According to PBE, orthorhombic perovskite lanthanum scandate has a unit-cell edge length a of 5.843 angstrom, a cell length b of 8.151 angstrom, a c-axis lattice parameter of 5.700 angstrom, a volumetric mass density of 5.673 g/cc, a nearest-neighbor distance averaged over all atoms of 2.171 angstrom and a closest atom–atom distance of 2.114 angstrom. Experimentally, it has a = 5.791, b = 8.095, c = 5.68 Å (diffraction, on the paper's own axes) and a density of 5.786 g/cm³ (perovskite, from unit-cell volume). According to PBEsol, K5CuSb2 in R-3m, no. 166 has a unit-cell edge length a of 5.894 angstrom, a c-axis lattice parameter of 27.87 angstrom, a volumetric mass density of 2.985 g/cc, a nearest-neighbor distance averaged over all atoms of 3.138 angstrom and an average distance from K to its 7 nearest neighbors of 3.635 angstrom. According to PBE+D3(BJ), a bromine substitutional on sulfur (site 2 of 3) in NbWS3Se in P3m1, no. 156 (1/12 substitution) has a unit-cell edge length a of 3.262 angstrom, a c-axis lattice parameter of 12.11 angstrom, an average bond length at the dopant site (3 nearest neighbors) of 2.596 angstrom and a ΔV/V (per-atom volumes) of -0.078 %. At the PBE+D3(BJ) level, Sb substituting for Se (next to 3 Zr) in ZrPtS2Se2 in P-3m1 (1 in 16) shows a unit-cell edge length a of 3.658 angstrom, a c-axis lattice parameter of 21.71 angstrom, an average bond length at the dopant site (3 nearest neighbors) of 2.920 angstrom and a ΔV/V (per-atom volumes) of -0.122 %. At the PBE level, a fluorine substitutional on oxygen (site 1 of 3) in thortveitite-type cadmium pyrovanadate (1/21 substitution) shows a unit-cell edge length a of 6.903 angstrom, a cell length b of 9.292 angstrom, a c-axis lattice parameter of 5.133 angstrom, an average bond length at the dopant site (2 nearest neighbors) of 1.971 angstrom and a ΔV/V (per-atom volumes) of -0.143 %. According to PBE, a bismuth substitutional on lead in PbSnSe2 in R-3m, no. 166 (1/7 substitution) has a unit-cell edge length a of 4.334 angstrom, a c-axis lattice parameter of 21.34 angstrom, an average bond length at the dopant site (6 nearest neighbors) of 3.019 angstrom and a ΔV/V (per-atom volumes) of -0.076 %. According to r²SCAN+D3(BJ), Hf2TiS6 in P-3m1 has a unit-cell edge length a of 3.557 angstrom and a c-axis lattice parameter of 17.39 angstrom. At the r²SCAN+D3(BJ) level, a bismuth substitutional on selenium (site 3 of 3) in SnGeSSe3 in P3m1, no. 156 (1/12 substitution) shows a unit-cell edge length a of 3.696 angstrom, a c-axis lattice parameter of 12.60 angstrom, an average bond length at the dopant site (3 nearest neighbors) of 2.854 angstrom and a ΔV/V (per-atom volumes) of 4.269 %. According to PBE, Ge2Bi2Te5 in Cm, no. 8 has a unit-cell edge length a of 13.94 angstrom, a cell length b of 6.101 angstrom, a c-axis lattice parameter of 9.867 angstrom, a volumetric mass density of 6.508 g/cc, a nearest-neighbor distance averaged over all atoms of 2.881 angstrom and an average distance from Bi to its 6 nearest neighbors of 3.171 angstrom. Experiment gives Ge2Bi2Te5 (trigonal, P-3m1) a density of 7.28 g/cm³ (87 K, calculated from lattice parameters). At the r²SCAN level, rock-salt SnTe in Fm-3m shows a unit-cell edge length a of 6.374 angstrom. In experiments on it, a = 6.285 Å (NaCl type (B1)). According to PBE, an arsenic substitutional on tellurium (site 1 of 6) in a sheet of BiSb3Te6 (1/12 substitution) has a unit-cell edge length a of 4.277 angstrom, a cell length b of 7.424 angstrom, a vertical distance between the top and bottom atoms of 7.552 angstrom, an average bond length at the dopant site (3 nearest neighbors) of 2.773 angstrom and a change in the in-plane area per atom of -2.207 %. At the r²SCAN level, an arsenic substitutional on germanium in Si2CGe in I-42d, no. 122 (1/8 substitution) shows a unit-cell edge length a of 4.991 angstrom, a c-axis lattice parameter of 9.535 angstrom, an average bond length at the dopant site (4 nearest neighbors) of 2.394 angstrom and a ΔV/V (per-atom volumes) of -0.351 %. At the PBE+D3(BJ) level, VNbS4 in P-6m2, no. 187 shows a unit-cell edge length a of 3.228 angstrom and a c-axis lattice parameter of 11.71 angstrom. At the PBE level, monoclinic hafnia in P2_1/c, no. 14 shows a unit-cell edge length a of 5.164 angstrom, a cell length b of 5.208 angstrom, a c-axis lattice parameter of 5.346 angstrom, a volumetric mass density of 9.863 g/cc, a nearest-neighbor distance averaged over all atoms of 2.089 angstrom and an angle β between the conventional lattice vectors a and c of 99.65 °. As measured, HfO2 (P21/c) has a = 5.116, b = 5.172, c = 5.295 Å (on the paper's own axes) and a density of 10.108 g/cm³ (monoclinic, baddeleyite type, 298 K, X-ray density). At the PBE level, an antimony substitutional on silicon (site 1 of 2) in Ge3Si2C in P3m1, no. 156 (1/8 substitution) shows a unit-cell edge length a of 3.797 angstrom, a c-axis lattice parameter of 9.331 angstrom, an average bond length at the dopant site (4 nearest neighbors) of 2.571 angstrom and a ΔV/V (per-atom volumes) of 3.392 %. At the r²SCAN level, a molybdenum substitutional on hafnium in HfZrC in Pmn2_1, no. 31 (1/8 substitution) shows a unit-cell edge length a of 3.357 angstrom, a cell length b of 5.432 angstrom, a c-axis lattice parameter of 5.419 angstrom, an average bond length at the dopant site (3 nearest neighbors) of 2.171 angstrom and a ΔV/V (per-atom volumes) of -1.833 %.